Simulation summary

| compound | space group | system | functional | average volume per atom [A^3/atom] | expt. |
|---|---|---|---|---|---|
| NiTa | P4/nmm | - | r²SCAN | 14 | - |
| Au3Hg2 intermetallic | I4/mmm | - | r²SCAN | 19 | - |
| GeS2 | P42/nmc | - | rev-vdW-DF2 | 22 | GeS2 (I-42d): volume 22.88 Å³/atom (diffraction) |
| calcium aluminum tantalum oxide Ca2AlTaO6 | R-3 | - | MS0 | 11 | - |
| Cd3Zn3S2Te4 | Cm | +0.5% biaxial strain in the (001) plane | r²SCAN | 29 | - |
| chromium copper telluride CrCuTe4 | P2/m | (100) plane strained biaxially by +3% | MACE-MPA-0 (machine-learned potential) | 28 | - |
| Ga2In5Sb3As4 | R3m | -3.6% uniaxial deformation along [0001] | GGA-PBEsol | 29 | - |
| AlSc2In intermetallic | Pmmm | - | WC | 20 | - |
| yttrium sulfide Y3S2 | R-3m | - | r2SCAN+SOC | 24 | - |
| CaMgZn2Al intermetallic | I-4m2 | (001) plane strained biaxially by +0.75% | SOGGA | 20 | - |
| InAsS3Se | P1 | - | r²SCAN | 27 | - |
| magnesium iron fluoride MgFeF6 | R-3 | (0001) plane strained biaxially by +1.6% | PET-OMat-S (machine-learned potential) | 13 | - |